According to GLLB-SC, tetragonal BaSrTi2O6 (I4mm) ([100] axis strained uniaxially by +3%) has a calculated band gap of 3.8 eV. When Ba0.5Sr0.5TiO3 (alloy, Pm-3m) is measured, the optical gap is 3.05 eV (film, spin-coated at 5500 rpm on Si, annealed at 850 C, Tauc plot from reflectance). According to PET-OMat-S (machine-learned potential), Ta4WMo3N8 (C2/m) has a lowest zone-center optical phonon frequency (negative if imaginary) of 59.13 cm^-1. At the PBE level, orthorhombic HfTiO4 (Pmmm) (+1.5% axial strain along [010] at fixed cross-section) shows a hole effective mass (harmonic mean over directions) of 2.497 m₀, an E(ε) − E(0) of 3.151 meV per atom and a uniaxial stress (+ tensile, − compressive) of 6.041 GPa. According to r2SCAN+D3(BJ), monoclinic WMoS3Se (Cm) ((100) biaxial strain, ε = -0.75%) has a longest W–neighbour distance in the first coordination sphere of 2.520 Å and a perpendicular strain ε⊥ along the (100) normal of 0.416 %. According to PBEsol, monoclinic YSc3AlN5 (Cm) (+1% biaxial strain parallel to (010), zero out-of-plane strain) (remark: doubtful) has a longest N–neighbour distance in the first coordination sphere of 2.473 Å. At the HSE06@PBE level, orthorhombic Ba2BiTaO6 (Pmm2) (+3% axial strain along [001] at fixed cross-section) shows a calculated Eg^dir of 3.359 eV. In experiments on Ba2BiTaO6 (R-3), the band gap is 3.2 eV (film, 40 nm, optical absorption). At the PBE level, V2Nb3CN4 (Immm) shows a density of states within about 0.2 eV of the Fermi energy of 0.509 states/eV per atom. According to r2SCAN, trigonal MgAl2CGe (P3m1) ([0001] axis strained uniaxially by +2.4%) has a calculated band gap of 0.0 eV. At the PBEsol level, tetragonal Al2Au (I4/mcm) ((110) biaxial strain, ε = +1.5%) shows a cell volume per atom of 17 Å3/atom. Measurements on unstrained Al2Au (Fm-3m) find a volume of 18.00 Å³/atom (diffraction). According to Stillinger-Weber (force field), 4H-ZnS has a lowest zone-center optical phonon frequency (negative if imaginary) of 56.65 cm^-1. According to PBEsol, trigonal Hf3VC2N2 (P3m1) has a heat of formation of -0.8 eV atom⁻¹. According to MACE-MPA-0 (machine-learned potential), rhombohedral RuCo (R-3m) (remark: not the ground state) has a cell volume per atom of 13 Å3/atom. According to r2SCAN, monoclinic Li6SiMoO8 (Pm) has a calculated band gap of 2.9 eV. At the r2SCAN level, a nanosheet of GeSnS2Se2 (uniaxial strain of -2.4% parallel to the shortest primitive vector) shows a valence band maximum below the vacuum level of 6.0 eV. According to PBE, rhombohedral CsGeBr3 has a calculated band gap of 0.5 eV. According to GFN1-xTB (tight binding), monoclinic Co2Ni2GeSi3 (Pm) (remark: without LO-TO splitting) has an ω_max(Γ) of 376 cm^-1.